zinc-blende FeN
functional: DFT (PBEsol)
cell volume per atom: 9.2 Å^3/atom
observed: volume = 9.99 Å³/atom (diffraction)

Cd6PAs3 (space group R-3m)
functional: DFT (PBEsol)
cell volume per atom: 24.9 Å^3/atom

Cu2In (space group P63/mmc), using the Au2In cell parameters
functional: vdW-DF-C09
DOS near EF (about ±0.2 eV): 0.299 states/eV per atom

CdZnO2 (space group P3m1), +2.25% biaxial strain in the (0001) plane
functional: DFT-LDA
elastic strain energy: 5.812 meV atom⁻¹
⟨σ∥⟩ (tension positive): 3.182 GPa

SnGeC14 (space group Amm2)
functional: SevenNet-0 (machine-learned potential)
remark: without LO-TO splitting
highest-frequency Γ mode without LO–TO splitting: 1068 1/cm

CrTe2 (space group Pa-3), FM ordering
functional: DFT (PBEsol)
DOS near EF (about ±0.4 eV): 0.559 states/eV per atom
spin polarization near the Fermi level: -15.65 %
largest local spin magnetic moment μ_spin: 2.378 μ_B

Nb2S5 (space group Pmm2)
functional: DFT (PBE)
DOS near EF (about ±0.4 eV): 0.396 states/eV per atom

4H-SnS2
functional: HSE06 hybrid DFT
calculated electronic band gap: 1.93 eV
observed: band gap = 2.22 eV (4-layer polytype, optical absorption)

SiCO4 (space group P2)
functional: PBEsol+D3(BJ)
directionally averaged hole effective mass (harmonic mean): 3.944 m_0

YSc2AlN4 (space group I4/mmm), at 6 GPa
functional: WC
calculated electronic band gap: 0.26 eV

CuAu-ordered InGaSb2
functional: PET-OMAD-S+D3(BJ) (machine-learned potential)
C44: 30.80 GPa
ν (Hill average): 0.300
Vickers hardness (empirical model): 3.504 GPa
isotropic aggregate VP: 3.727 km s⁻¹
transverse acoustic velocity vT in polycrystalline form: 1.991 km s⁻¹
Debye characteristic temperature from elastic data: 212.3 K

Ni2HfTiO6 (space group R3)
functional: r2SCAN meta-GGA
net magnetic moment μ: 0.40 μB/atom

Ni2In-type MnNiGe
functional: DFT (PBE)
lattice constant a: 4.085 Å
cell length c: 5.261 Å
ρ: 8.134 g cm⁻³
nearest-neighbor distance averaged over all atoms: 2.449 Å
minimum first-shell distance around Ge: 2.359 Å
maximum first-shell bond length around germanium: 2.701 Å
observed: a = 4.066, c = 5.392 Å (Ni2In type)

BiGaSe2Te, two-dimensional (2D) nanosheet, using the BiSbSe2Te cell parameters
functional: DFT (PBEsol)
nearest-neighbor distance averaged over all atoms: 2.713 Å
vertical height h between the lowest and highest atoms: 6.714 Å
average distance from the Ga site to its 6 nearest neighbors: 2.816 Å

Mg3SnSi2N6 (space group P31m), (11-20) biaxial strain, ε = +1%
functional: DFT (PBE)
calculated smallest direct gap: 0.337 eV

MoSSe, two-dimensional (2D) nanosheet, biaxial in-plane strain ε = +1%
functional: DFT (PBE)
nearest-neighbor distance averaged over all atoms: 2.465 Å
vertical height h between the lowest and highest atoms: 3.210 Å
minimum first-shell distance around S: 2.427 Å
maximum first-shell bond length around sulfur: 2.427 Å